Computed values

HSE06 predicts that MgGa2S4 in I-42m has a calculated lowest direct bandgap of 3.28 eV.
In the lab, Hg2SnSe4 (thiogallate (defect chalcopyrite), I-4) shows a density of 7.03 g/cm³. HSE06 predicts that Hg<sub>2</sub>SnSe<sub>4</sub> in P-42m, no. 111 has a calculated lowest direct bandgap of 1.08 eV and a D<sub>calc</sub> of 6.65 g/cm3.
r2SCAN+rVV10 gives BiPO4 in P3221 a calculated lowest direct bandgap of 4.99 eV.
r2SCAN+rVV10 predicts that ScO(OH) in R3m, no. 160 has a calculated lowest direct bandgap of 5.55 eV.
HSE06 predicts that In<sub>3</sub>Ga<sub>2</sub>Cl<sub>7</sub> in R3, no. 146 has a calculated lowest direct bandgap of 3.57 eV.
HSE06+D3 gives ZrSnS<sub>4</sub> in P2/m, no. 10 a calculated lowest direct bandgap of 1.37 eV, a calculated band gap including spin-orbit coupling of 0.59 eV, a D<sub>calc</sub> of 4.31 g/cm3 and an energy above the lowest-energy combination of other phases of 74 meV/atom.
HSE06 gives Cs<sub>2</sub>CdP<sub>2</sub>O<sub>7</sub> in Pnma, no. 62 a calculated lowest direct bandgap of 5.32 eV.
When ZnIn2S4 (hexagonal, P63mc) is measured, the band gap is 2.4 eV (powder, UV-vis diffuse reflectance). HSE06 predicts that cubic ZnIn2S4 in Fd-3m has a calculated lowest direct bandgap of 2.56 eV.
HSE06 predicts that InF3·3H2O in Pc has a calculated lowest direct bandgap of 6.79 eV.
HSE06 predicts that NaSnN in P6<sub>3</sub>mc, no. 186 has a calculated lowest direct bandgap of 2.17 eV.
HSE06 gives SnGeO<sub>3</sub> in R-3, no. 148 a calculated lowest direct bandgap of 4.14 eV, a D<sub>calc</sub> of 4.92 g/cm3 and an energy above the lowest-energy combination of other phases of -27 meV/atom.
Experiment gives NaBiW2O8 (alloy, I41/a) a band gap of 3.6 eV (10 K, optical transmission). HSE06 gives NaBiW2O8 in I-4 a calculated lowest direct bandgap of 4.70 eV.